At the EAM (force field) level, Pd3Ag (I4/mmm) shows a bulk modulus B_0 of 172 GPa.
According to PET-OMat-S (machine-learned potential), ScInN2 (Amm2) has a bulk modulus B_0 of 178 GPa.
At the DFT (PBEsol) level, delta-niobium nitride (at the lattice parameters of ZrN) shows a bulk modulus B_0 of 191 GPa. In experiments on unstrained NbN (Fm-3m), the bulk modulus is 292 GPa (single crystal, from measured single-crystal elastic constants).
According to MACE-MPA-0 (machine-learned potential), ScPb2NbO6 (Amm2) has a bulk modulus B_0 of 93 GPa.
According to GFN1-xTB (tight binding), BAs (P-6m2) has a bulk modulus B_0 of 74 GPa. In experiments on BAs (cubic, F-43m), the bulk modulus is 142 GPa (single crystal).
According to DFT (PBEsol), 211 MAX phase Zr2CAl has a bulk modulus B_0 of 132 GPa.
According to DFT (PBE), 2H-silicon has a bulk modulus B_0 of 89 GPa. In the lab, Si (diamond, Fd-3m) shows a bulk modulus of 99 GPa.
According to EAM (force field), CoCuAl (F-43m) has a bulk modulus B_0 of 113 GPa.
According to DFT (PBEsol), CsPbCl2Br (P4/mmm) has a bulk modulus B_0 of 24 GPa.
According to PBE+D3(BJ), InTe (indium monotelluride) (P63/mmc) (at the lattice parameters of InSe) has a bulk modulus B_0 of 58 GPa. As measured, InTe (I4/mcm) has a bulk modulus of 28.7 GPa (high-pressure diffraction).
According to PET-OMat-S (machine-learned potential), LiLaPbP2 (Pmmm) has a bulk modulus B_0 of 57 GPa.
According to DFT (PBEsol), SiGe (P63/mmc) has a bulk modulus B_0 of 81 GPa.
According to SevenNet-l3i5 (machine-learned potential), CoNi2WO6 (R3) has a bulk modulus B_0 of 137 GPa.
According to MACE-MPA-0 (machine-learned potential), RbPt2S3 (R-3m) has a bulk modulus B_0 of 30 GPa.
According to r2SCAN+D3(BJ), Cu2InScO4 (P-3m1) has a bulk modulus B_0 of 148 GPa.
According to MACE-MPA-0 (machine-learned potential), Sc4Sb2O (I4/mmm) has a bulk modulus B_0 of 83 GPa.